Task: estimate the DFT-HSE06 result for cesium sodium silicide (Cs$_{7}$NaSi$_{8}$) (space group Pa-3, #205).
Answer: calculated bandgap energy 2.15 eV

Task: estimate the DFT-r2SCAN result for manganese ruthenium osmium antimonide (MnRuOsSb) (space group F-43m, #216).
Answer: average volume per atom 15.1 Å^3/atom

Task: estimate the DFT-r2SCAN result for InTaO3 (space group Pm-3m).
Answer: density ρ 8.68 g cm⁻³, ΔE vs. competing phases 210 meV per atom, cohesive energy (E$_{coh}$) 6.06 eV/atom and D(E$_{F}$) 0.09 per eV per atom

Q: What does r2SCAN+D4 give for Lu(OH)Cl2 (space group P-1)?
A: The density ρ is 4.28 g cm⁻³.

Q: What does DFT-PBE give for CeAsS (space group P4/nmm)?
A: The average volume per atom is 22.0 Å^3/atom.

Q: What does r2SCAN+D4 give for hexagonal gallium telluride?
A: The average volume per atom is 30.7 Å^3/atom.
Measurements on GaTe (C2/m) find a volume of 29.94 Å³/atom (diffraction).

Q: What does DFT-PBE give for HfLaSbO$_{6}$ (space group P-31c, #163)?
A: The average volume per atom is 14.8 Å^3/atom.

Q: What does DFT-PBE give for scandium niobium nitride (ScNbN$_{2}$) (space group P6$_{3}$/mmc, #194)?
A: The shear modulus G is 189.6 GPa and the Young modulus is 458 GPa.